DFT results

When K2Mg(CO3)2 (space group R-3m) is calculated with PBE+D3, the C33 is 59.9 GPa, the C44 is 10.7 GPa and the C66 is 56.6 GPa.

We ran revTPSS on YNi2B2C (space group I4/mmm) and found that its magnetization M is 0.00 μ_B/atom.

When cubic Ba4Ag3Ge20 (space group Pm-3n) is calculated with AM05, the formation energy from the elements is -0.28 eV/atom.

We ran r²SCAN0 on orthorhombic BaSm2ZnO5 (space group Pnma) (remark: of the electrons alone, at long wavelengths) and found that its refr. index is 1.97 and its birefringence is 0.0211.

When rhombohedral NiCO3 (nickel carbonate) (space group R-3c) is calculated with PBE+D3 (remark: D3 may have made this false), the theoretical VBM–CBM gap is 1.67 eV.

We ran r²SCANh on orthorhombic YbCl2 (ytterbium(II) chloride) (space group Pbca) and found that its formation energy from the elements is -2.69 eV/atom. Measurements on YbCl2 (Pbca) find a formation enthalpy of -191.1 kcal/mol, or -2.762 eV/atom (298 K).

We ran revTPSS on tetragonal ScAg2 (space group I4/mmm) and found that its average volume per atom is 18.1 Å³/atom.

We ran BEEF-vdW on monoclinic zirconia (space group P2_1/c) and found that its average volume per atom is 12.1 Å³/atom. Measurements on it find a volume of 11.74 Å³/atom (diffraction).

When SmScO3 (space group Pnma) is calculated with vdW-DF3-opt2, the C33 is 286 GPa, the C44 is 85.6 GPa and the C66 is 105 GPa.

When Nb2AlC MAX phase (space group P63/mmc) is calculated with MS2, the lattice parameter a is 3.101 Å and the lattice constant c is 13.877 Å. Experimentally, it has a = 3.1, c = 13.8 Å (MAX phase).

When orthorhombic chrome carbide is calculated with OFR2, the average volume per atom is 8.6 Å³/atom. In experiments on Cr3C2 (Pnma), the volume is 8.98 Å³/atom (diffraction).

When monoclinic OsGe2 (osmium digermanide) (space group C2/m) is calculated with optB88-vdW, the lattice parameter a is 9.096 Å, the b-axis length is 3.150 Å, the lattice constant c is 7.766 Å and the beta is 119.24 deg.

We ran PET-OMat (a learned potential that was trained on PBE), at its own relaxed structure and not DFT's on pyrite-type RuS2 (space group Pa-3) and found that its formation energy from the elements is -0.54 eV/atom. In the lab, RuS2 (Pa-3) shows a formation enthalpy of -48.1 kcal/mol (298 K).

When triclinic Tl4Ta2S11 (space group P-1) is calculated with LDA, the average volume per atom is 23.4 Å³/atom. As measured, it has a volume of 25.74 Å³/atom (diffraction).

We ran PET-MAD, harmonic, on a structure that the potential relaxed and DFT didn't on scheelite YLF (remark: without LO-TO splitting) and found that its top zone-centre optical mode is 475 cm⁻¹. Experimentally, it has a highest zone-centre phonon of 447 cm⁻¹ (Raman).

We ran vdW-DF3-opt2 on ZrSiS (space group P4/nmm) (remark: the same as without the splitting, since it is a metal in vdW-DF3-opt2) and found that its highest Γ phonon frequency (with NAC) is 344 cm⁻¹.